{"formula": "cubic Cs2 F6 In1 Rb1", "sg": "Fm-3m", "case": "-4.5% strain along the [111] axis, no transverse cell relaxation", "xc": "PBE+D3(BJ)", "computed direct band gap [eV]": 5.913}
{"formula": "trigonal In2 N1 P1", "sg": "P3m1", "xc": "MACE-MPA-0 (machine-learned potential)", "volume per atom [Å3/atom]": 21}
{"formula": "orthorhombic Bi1 Mn1 Sn1", "sg": "Fmmm", "case": "(010) plane strained biaxially by -2.25%, remaining dimensions unchanged", "xc": "PBE", "computed electronic band gap [eV]": 0.0}
{"formula": "β-InSe", "sg": "P63/mmc", "case": "(0001)-plane biaxial strain: +0.5%", "xc": "PBE+D3(BJ)", "a-axis lattice constant [Å]": 4.047, "length of lattice vector c [Å]": 16.68, "calculated density [g cm⁻³]": 5.440, "mean nearest-neighbour distance [Å]": 2.663, "shortest Se–neighbor distance in the first coordination shell [Å]": 2.663, "largest Se–ligand distance in the first coordination shell [Å]": 2.663, "lab value": "unstrained InSe (hexagonal, P63/mmc): density = 5.55 g/cm³; unstrained InSe (β, P63/mmc): a = 4, c = 16.62 Å (exfoliated flakes, X-ray diffraction)"}
{"formula": "rhombohedral Co1 Cr2 Fe1 O6", "sg": "R3", "case": "(11-20)-plane biaxial strain: -1%", "xc": "PBEsol", "computed electronic band gap [eV]": 0.0}
{"formula": "LiV2O4", "sg": "Fd-3m", "xc": "PET-OMat-S (machine-learned potential)", "volume per atom [Å3/atom]": 11, "lab value": "volume = 10.00 Å³/atom (295 K, diffraction)"}
{"formula": "cubic diamond (C)", "case": "(110)-plane biaxial strain: +2%", "xc": "PET-OMat-S+D3(BJ) (machine-learned potential)", "remark": "without LO-TO splitting", "ω_max(Γ) [1/cm]": 1257, "lab value": "unstrained C (diamond, Fd-3m): highest zone-centre phonon = 1332 cm⁻¹ (single crystal, T2g, Raman)"}
{"formula": "monoclinic Ga2 O4 Pb1", "sg": "Cc", "case": "(001)-plane biaxial strain: +1.5%", "xc": "PBE", "energy relative to the unstrained structure [meV per atom]": 2.449, "average in-plane normal stress (+ tensile, − compressive) [GPa]": 1.803}